DFT results

| formula | space group | case | theory | remark | result | expt. |
|---|---|---|---|---|---|---|
| InGaSe3 | - | sheet, +2% uniaxial strain in its plane, at right angles to a shortest lattice vector | PBE | doubtful | ionization potential 6.17 eV | - |
| orthorhombic Ge2SeTe | Pmn21, no. 31 | - | r²SCAN+rVV10 | - | hole mass (harmonic mean over directions) 0.213 m_e | - |
| hexagonal Ge3Si | P-6m2, no. 187 | -3% uniaxial strain along [0001] | r2SCAN | - | volume 21.5 Å³/atom | - |
| orthorhombic Sr2ZrSnO6 | Amm2, no. 38 | - | MACE-MPA-0 (machine-learned potential) | - | bulk modulus 134 GPa | - |
| hexagonal WMoSe4 | P-6m2, no. 187 | +2.25% biaxial strain in the (0001) plane | B3PW91 | - | calculated smallest direct gap 2.065 eV | unstrained WMoSe4 (alloy, P63/mmc): smallest direct gap = 1.56 eV (optical absorption at room temperature) |
| monoclinic FeMnB8 | P2/m, no. 10 | - | LDA | doubtful: it includes the strain energy of another functional's geometry | formation energy -0.29 eV/atom | - |
| monoclinic Ga2AlN3 | Cc, no. 9 | - | r2SCAN | - | calculated smallest direct gap 2.915 eV | Ga2AlN3 (alloy, P63mc): band gap = 4.09 eV (film, photoluminescence peak) |
| Ag2MnOF4 | Cmcm | - | PBE+U | - | volume 16.3 Å³/atom | - |